SCAN gives Sn<sub>2</sub>SiGeTe<sub>8</sub> [Imm2] (remark: doubtful: it includes the strain energy of another functional's geometry) a formation energy of 0.16 eV atom⁻¹.

DFT-r2SCAN predicts that Li2TiMoO6 [Pmm2] (remark: doubtful: it includes the strain energy of another functional's geometry) has a formation energy of -2.49 eV atom⁻¹.

GFN1-xTB (tight binding) predicts that InAlP2 [P3m1] has a volume per atom of 23.8 Å³ per atom.

PBE0+D3(BJ) gives Cd<sub>5</sub>S<sub>4</sub>Se [R3m] a computed E<sub>gap</sub> of 2.26 eV.

HSE06@PBE predicts that AlGa<sub>4</sub>P<sub>5</sub> [I-4] (same cell size and shape as Ga<sub>4</sub>AlAs<sub>5</sub>) has a computed E<sub>gap</sub> of 1.94 eV.

DFT-PBE predicts that beta-PdBi (+0.5% axial strain in the [100] direction) has a lattice parameter a of 8.968 Å, a lattice constant b of 7.304 Å, a c-axis lattice parameter of 10.75 Å, a density of 11.91 g/cm3, a nearest-neighbor distance averaged over all atoms of 2.902 Å and a shortest Bi–X distance (X in the first shell) of 2.887 Å. Experiment gives PdBi (Cmc21) a = 8.707, b = 7.203, c = 10.662 Å (diffraction, on the paper's own axes). Experiment gives unstrained PdBi (sobolevskite, P63/mmc) a density of 11.88 g/cm³ (X-ray density).

DFT (LDA) gives BiLiSeTe [Pmn2<sub>1</sub>] (+3% uniaxial deformation along [001], cell otherwise fixed) a computed E<sub>gap</sub> of 0.88 eV.

DFT-PBE predicts that α-CdSO4 [Pmn21, #31] has a computed E<sub>gap</sub> of 3.04 eV.

PW91 predicts that WPt3 [I4/mmm] (-2.25% biaxial strain in the (001) plane) has a mean density of states in a window of roughly ±0.2 eV centred on E<sub>F</sub> of 0.605 states/eV per atom and an average v<sub>F</sub> of 5.003 10⁵ m/s.

SevenNet-l3i5 (machine-learned potential) predicts that Na2TaNbO6 [P4/mmm] has an incompressibility of 187 GPa.

DFT-PBEsol predicts that AlGaAsSb [R3m] has a volume per atom of 26.0 Å³ per atom.

DFT-PBEsol predicts that SnGe [P3m1] (-3.6% axial strain in the [0001] direction) has a volume per atom of 28.0 Å³ per atom.

DFT (LDA) predicts that Ti<sub>2</sub>CS<sub>2</sub> [I4/mmm] has a formation energy of -0.82 eV atom⁻¹.

PET-OMat-S (machine-learned potential) predicts that L12 AgCu<sub>3</sub> (ε<sub>biax</sub> = +2% in the (001) plane, all other strains zero) (remark: without LO-TO splitting) has a highest-frequency Γ mode without LO–TO splitting of 197 1/cm.

DFT-r2SCAN gives rock-salt LiCl [Fm-3m] (remark: doubtful; without LO-TO splitting) a highest-frequency Γ mode without LO–TO splitting of 120 1/cm. When LiCl (Fm-3m) is measured, the highest zone-centre phonon is 201 cm⁻¹ (film, far-infrared transmission).

DFT-PBEsol gives Gd<sub>2</sub>GeSi [Amm2] ((001) biaxial strain, ε = -1.6%) a net spin moment of 3.65 μB/atom.

DFT-PBEsol gives CaGeCO [P3m1] a volume per atom of 16.8 Å³ per atom.

PW91 gives CoRuSi<sub>2</sub> [P4/mmm] a mean density of states in a window of roughly ±0.2 eV centred on E<sub>F</sub> of 0.488 states/eV per atom.

DFT-PBE predicts that Nb<sub>2</sub>CSi [Pmmn] (under an applied pressure of 12 GPa) has a mean density of states in a window of roughly ±0.2 eV centred on E<sub>F</sub> of 0.569 states/eV per atom.

DFT-PBE predicts that a two-dimensional (2D) nanosheet of Sb<sub>2</sub>SeTe<sub>2</sub> (+0.5% in-plane biaxial strain) has a nearest-neighbor distance averaged over all atoms of 2.980 Å, a thickness between the outermost atoms of 7.250 Å, a shortest Te–X distance (X in the first shell) of 3.012 Å and a longest center-to-vertex distance in the Te coordination polyhedron of 3.187 Å.

CHGNet 0.3.0 (machine-learned potential) predicts that Ge3SnO8 [C2/m] has a volume per atom of 10.4 Å³ per atom.

DFT-PBEsol predicts that ZrN [P6<sub>3</sub>/mmc] has a lattice parameter a of 3.165 Å, a c-axis lattice parameter of 5.441 Å, a density of 7.404 g/cm3 and a nearest-neighbor distance averaged over all atoms of 2.278 Å. Experiment gives ZrN (Fm-3m) a density of 7.32 g/cm³ (theoretical density).

Stillinger-Weber (force field) gives Hg<sub>2</sub>SSe [P3m1] ((0001) biaxial strain, ε = -2.4%) an energy difference ΔE with respect to the unstrained lattice of 9.568 meV atom⁻¹ and an average in-plane stress (tensile positive) of -2.466 GPa.

GLLB-SC gives ZnCdTe<sub>2</sub> [R3m] ((0001) biaxial strain, ε = -1%) a m<sub>h</sub>* (harmonic average over directions) of 0.197 m_0.